Computed values

formula & symmetry & system & method & remark & result & measured \\
\hline
Ti7HfSi7Ge & Pm & +4.5% equibiaxial strain in (001) & r2SCAN meta-GGA & - & longest distance from Ge to its first shell of neighbours 2.854 Å; strain normal to the (001) plane -2.342 % & - \\
Zn5Mg2O7 & Cm & - & DFT (PBEsol) & - & shortest distance from O to its first shell of neighbours 1.964 Å; longest distance from O to its first shell of neighbours 1.985 Å & - \\
TiWSeTe3 & P3m1 & external pressure of 3 GPa & rev-vdW-DF2 & - & volume 23.3 Å³/atom & - \\
ReW2TaSe8 & Pmm2 & uniaxial [001] strain of -1.6% & PBE+D3(BJ) & - & magnetic moment 0.02 μB/atom & - \\
MoTiTa2O8 & Imm2 & - & DFT (PBE) & - & density 7.492 g/cm³; mean distance to the nearest neighbour 2.008 Å; lattice constant a 6.804 Å; lattice constant b 6.847 Å; lattice constant c 6.030 Å; mean distance from the Mo site to its 6 nearest neighbours 2.090 Å & - \\
Ti6WTaC8 & P2/m & - & DFT (PBEsol) & - & lattice constant a 5.294 Å; lattice constant b 3.054 Å; lattice constant c 10.13 Å; density 7.701 g/cm³; mean distance to the nearest neighbour 2.153 Å; β of the conventional cell 100.0 ° & - \\
Zn2SeTe & P3m1 & -0.75% equibiaxial strain in (11-20) & PET-OMat-S (machine-learned potential) & without LO-TO splitting & highest zone-center phonon 202 cm-1 & - \\
FeMg3S8 & R-3 & - & PET-OMat-S (machine-learned potential) & - & elastic constant C44 49.41 GPa; Poisson's ratio (Hill average) 0.256; longitudinal speed of sound in a polycrystal 6.760 km/s; transverse speed of sound in a polycrystal 3.869 km/s; elastic Debye temperature 493.9 K & - \\
In2Si2O7 & C2/m & +2% biaxial strain in the (001) plane & HSE06@PBE & - & calculated smallest direct gap 4.519 eV & - \\
CdZnSSe & P3m1 & - & DFT (PBE) & - & lattice constant a 4.094 Å; lattice constant c 20.39 Å; density 4.861 g/cm³; mean distance to the nearest neighbour 2.479 Å & - \\
rock salt NbN & - & - & r2SCAN meta-GGA & - & bulk modulus 321 GPa & bulk modulus = 319 GPa (on a polycrystal) \\
A15 AlMo3 & Pm-3n & -1.2% equibiaxial strain in (001) & r2SCAN meta-GGA & - & density 8.770 g/cm³; mean distance to the nearest neighbour 2.528 Å; shortest distance from Al to its first shell of neighbours 2.735 Å; longest distance from Al to its first shell of neighbours 2.775 Å; strain normal to the (001) plane 0.681 % & unstrained AlMo3 (Pm-3n): density = 8.619 g/cm³ (X-ray) \\
monoclinic NaOH & - & uniaxial [100] strain of -1% & PBE+D3(BJ) & - & volume 10.1 Å³/atom & unstrained NaOH (P21/m): volume = 10.98 Å³/atom (diffraction) \\
SrPbO2 & P4/mmm & - & MACE-MPA-0 (machine-learned potential) & without LO-TO splitting & highest zone-center phonon 225 cm-1 & - \\
Al2TeS & Fmmm & on the lattice of Ga2TeS & DFT (PBEsol) & - & density of states within about 0.2 eV of the Fermi level 0.119 states/eV per atom & - \\
spinel CdLu2Se4 & - & - & DFT (PBEsol) & - & lattice constant a 11.45 Å; density 6.889 g/cm³; mean distance to the nearest neighbour 2.674 Å & a = 11.515 Å (experimental value from ICSD), density = 6.76 g/cm³ (spinel, X-ray density) \\
Bi2TiS6 & Fdd2 & -0.75% equibiaxial strain in (001) & DFT (PBE) & - & lattice constant a 7.316 Å; lattice constant b 16.86 Å; lattice constant c 20.64 Å; density 3.435 g/cm³; mean distance to the nearest neighbour 2.248 Å; shortest distance from Bi to its first shell of neighbours 2.507 Å & - \\
BTaO4 & I41/amd & - & MACE-MPA-0 (machine-learned potential) & - & shear modulus (Hill average) 154.2 GPa; Young's modulus (Hill average) 386.7 GPa; elastic constant C11 503.0 GPa; elastic constant C12 25.99 GPa; elastic constant C13 186.9 GPa; elastic constant C33 636.8 GPa & - \\
CdI2-type HfS2 & - & - & GW (G₀W₀@LDA) & - & calculated band gap 1.80 eV & band gap = 1.7 eV \\
Ni2BaAsSb & I4mm & - & DFT (PBEsol) & - & formation energy -0.59 eV/atom & - \\
Sn3HfS2Se6 & P3m1 & - & DFT-LDA & - & hole mass (harmonic mean over directions) 1.272 m_e & - \\
TaNbP2 & Imm2 & -2.4% biaxial strain in the (010) plane & SevenNet-0 (machine-learned potential) & - & volume 15.7 Å³/atom & - \\
Mg2SSe & P3m1 & +2% uniaxial strain along [0001] & PBE0@PBE & - & calculated smallest direct gap 4.393 eV & - \\
PtNi3Ge2Si2 & Pm & +2% uniaxial strain along [001] & DFT-LDA & - & density of states within about 0.2 eV of the Fermi level 0.315 states/eV per atom; energy relative to the unstrained cell 2.124 meV/atom; uniaxial stress, positive in tension 2.663 GPa & - \\